Calculated properties

| Crystal | Space group | Case | Method | Result | expt. |
|---|---|---|---|---|---|
| cadmium gallium oxide (Cd2Ga2O5) | P-3m1 | under 2 GPa | rev-vdW-DF2 | cell length a 3.107 angstrom; unit-cell edge length c 12.47 angstrom; theoretical density 7.075 g/cm3; mean nearest-neighbour (NN) spacing 2.126 angstrom; minimum first-shell coordination distance d_min of Ga 1.922 angstrom; longest Ga–X distance (X = first-shell neighbor) 1.922 angstrom | - |
| simple cubic antimony | - | under 8 GPa | r2SCAN | cell length a 2.981 angstrom; theoretical density 7.630 g/cm3; mean nearest-neighbour (NN) spacing 2.981 angstrom; minimum first-shell coordination distance d_min of Sb 2.981 angstrom; longest Sb–X distance (X = first-shell neighbor) 2.981 angstrom; change in cell volume -9.928 % | Sb (Pm-3m) at ambient pressure: a = 3.16 Å (diffraction); Sb (alpha (grey), rhombohedral, R-3m) at ambient pressure: density 6.68 g/cm³ (298 K) |
| Ga2SeS | P3m1 | - | PBE+D3(BJ) | cell length a 3.692 angstrom; unit-cell edge length c 31.40 angstrom; theoretical density 4.487 g/cm3; mean nearest-neighbour (NN) spacing 2.417 angstrom; minimum first-shell coordination distance d_min of S 2.378 angstrom; longest S–X distance (X = first-shell neighbor) 2.381 angstrom | - |
| GeSc2Se2Te2 | Imm2 | - | PBEsol | cell length a 5.567 angstrom; b-axis length 5.714 angstrom; unit-cell edge length c 11.16 angstrom; theoretical density 5.384 g/cm3; mean nearest-neighbour (NN) spacing 2.688 angstrom | - |
| intermetallic InAl2 | I4/mmm | under 12 GPa | PBEsol | cell length a 2.900 angstrom; unit-cell edge length c 12.04 angstrom; theoretical density 5.537 g/cm3; mean nearest-neighbour (NN) spacing 2.766 angstrom; minimum first-shell coordination distance d_min of In 2.900 angstrom; longest In–X distance (X = first-shell neighbor) 2.959 angstrom | - |
| calcium nickel boride (CaNi4B) | P6/mmm | - | PBE | cell length a 5.028 angstrom; unit-cell edge length c 6.839 angstrom | a = 5.066, c = 6.844 Å (diffraction) |
| TaMoAs2Cl2 | Cm | - | PBE+D3(BJ) | cell length a 12.29 angstrom; b-axis length 3.250 angstrom; unit-cell edge length c 5.732 angstrom; theoretical density 7.445 g/cm3; mean nearest-neighbour (NN) spacing 2.476 angstrom; conventional-cell β 104.2 ° | - |
| InTlGeCl3I3 | R3m | - | rev-vdW-DF2 | cell length a 7.598 angstrom; unit-cell edge length c 17.47 angstrom; theoretical density 5.012 g/cm3; mean nearest-neighbour (NN) spacing 2.718 angstrom; minimum first-shell coordination distance d_min of Ge 2.333 angstrom; longest Ge–X distance (X = first-shell neighbor) 2.333 angstrom | - |
| scandium aluminum nitride (ScAlN2) | P4/mmm | - | PBEsol | cell length a 3.037 angstrom; unit-cell edge length c 4.315 angstrom; theoretical density 4.171 g/cm3; mean nearest-neighbour (NN) spacing 2.147 angstrom; minimum first-shell coordination distance d_min of Sc 2.147 angstrom; longest Sc–X distance (X = first-shell neighbor) 2.158 angstrom | - |
| TaNbS5 | I4mm | - | PBE | cell length a 6.498 angstrom; unit-cell edge length c 11.43 angstrom; theoretical density 2.988 g/cm3; mean nearest-neighbour (NN) spacing 2.331 angstrom | - |
| Ba2HfZrSe6 | P-3m1 | - | PBEsol | cell length a 7.084 angstrom; unit-cell edge length c 6.275 angstrom; theoretical density 6.199 g/cm3; mean nearest-neighbour (NN) spacing 2.829 angstrom | - |
| intermetallic Lu2FeGa8 | P4/mmm | - | PBE | cell length a 4.202 angstrom; unit-cell edge length c 11.06 angstrom | a = 4.195, c = 11 Å (Ho2CoGa8 type) |
| lithium carbide (LiC) | Immm | biaxial ε∥ = -1%, (001) plane | PBE | cell length a 3.592 angstrom; b-axis length 4.782 angstrom; unit-cell edge length c 5.387 angstrom; theoretical density 1.360 g/cm3; mean nearest-neighbour (NN) spacing 1.718 angstrom; minimum first-shell coordination distance d_min of C 1.257 angstrom | LiC (Immm): a = 3.652, b = 4.831, c = 5.434 Å (diffraction, on the paper's own axes); unstrained LiC (orthorhombic, Immm): density 1.3 g/cm³ |
| gallium vanadium nitride (Ga3V3N8) | P-6 | +1.5% uniaxial strain parallel to [0001] | PBEsol | cell length a 8.097 angstrom; unit-cell edge length c 3.184 angstrom; theoretical density 4.354 g/cm3; mean nearest-neighbour (NN) spacing 1.791 angstrom; minimum first-shell coordination distance d_min of N 1.731 angstrom; longest N–X distance (X = first-shell neighbor) 1.988 angstrom | - |
| tantalum manganese boride (TaMnB2) | Amm2 | biaxial ε∥ = +1.5%, (010) plane | PBEsol | cell length a 3.071 angstrom; b-axis length 3.122 angstrom; unit-cell edge length c 8.264 angstrom; theoretical density 10.79 g/cm3; mean nearest-neighbour (NN) spacing 2.046 angstrom; minimum first-shell coordination distance d_min of B 1.816 angstrom | - |
| MnTi2SnO6 | R3 | +0.5% biaxial strain in the (0001) plane | PBEsol | cell length a 5.263 angstrom; unit-cell edge length c 14.56 angstrom; theoretical density 5.211 g/cm3; mean nearest-neighbour (NN) spacing 1.963 angstrom; minimum first-shell coordination distance d_min of Sn 2.367 angstrom; longest Sn–X distance (X = first-shell neighbor) 2.491 angstrom | - |
| yttrium scandium gallium nitride (YSc2Ga3N6) | P3m1 | under 9 GPa | PBEsol | cell length a 3.110 angstrom; unit-cell edge length c 14.88 angstrom; theoretical density 6.289 g/cm3; mean nearest-neighbour (NN) spacing 2.161 angstrom; minimum first-shell coordination distance d_min of Sc 2.182 angstrom; longest Sc–X distance (X = first-shell neighbor) 2.210 angstrom | - |
| Zn5S3SeTe | R3m | biaxial ε∥ = -3.6%, (0001) plane | PBE | cell length a 3.852 angstrom; unit-cell edge length c 50.17 angstrom; theoretical density 4.864 g/cm3; mean nearest-neighbour (NN) spacing 2.375 angstrom; minimum first-shell coordination distance d_min of Zn 2.321 angstrom; longest Zn–X distance (X = first-shell neighbor) 2.651 angstrom | - |
| Zn3CdSe2Te2 | Pm | - | r2SCAN | cell length a 5.964 angstrom; b-axis length 4.226 angstrom; unit-cell edge length c 8.552 angstrom; theoretical density 5.559 g/cm3; mean nearest-neighbour (NN) spacing 2.534 angstrom; conventional-cell β 90.24 ° | - |
| titanium tantalum tin selenide (TiTaSnSe6) | P3m1 | under 4 GPa | PBE+D3(BJ) | cell length a 3.537 angstrom; unit-cell edge length c 17.26 angstrom; theoretical density 7.295 g/cm3; mean nearest-neighbour (NN) spacing 2.595 angstrom | - |
| yttrium scandium indium nitride (YSc2InN4) | P2/m | +0.5% uniaxial strain parallel to [001] | PBE | cell length a 5.686 angstrom; b-axis length 3.306 angstrom; unit-cell edge length c 5.780 angstrom; theoretical density 5.688 g/cm3; mean nearest-neighbour (NN) spacing 2.301 angstrom; minimum first-shell coordination distance d_min of In 2.372 angstrom | - |
| intermetallic CoMnFeSn2 | Pbcm | - | PBE | cell length a 8.980 angstrom; b-axis length 6.536 angstrom; unit-cell edge length c 5.585 angstrom | - |
| SiSn | Imm2 | +2% uniaxial strain parallel to [100] | PBEsol | cell length a 4.304 angstrom; b-axis length 4.245 angstrom; unit-cell edge length c 29.71 angstrom; theoretical density 4.490 g/cm3; mean nearest-neighbour (NN) spacing 2.570 angstrom; minimum first-shell coordination distance d_min of Si 2.468 angstrom | - |
| hafnium titanium nitride (HfTi2N3) | C2/m | - | PBEsol | cell length a 13.30 angstrom; b-axis length 3.058 angstrom; unit-cell edge length c 6.092 angstrom; theoretical density 8.702 g/cm3; mean nearest-neighbour (NN) spacing 2.111 angstrom; conventional-cell β 103.0 ° | - |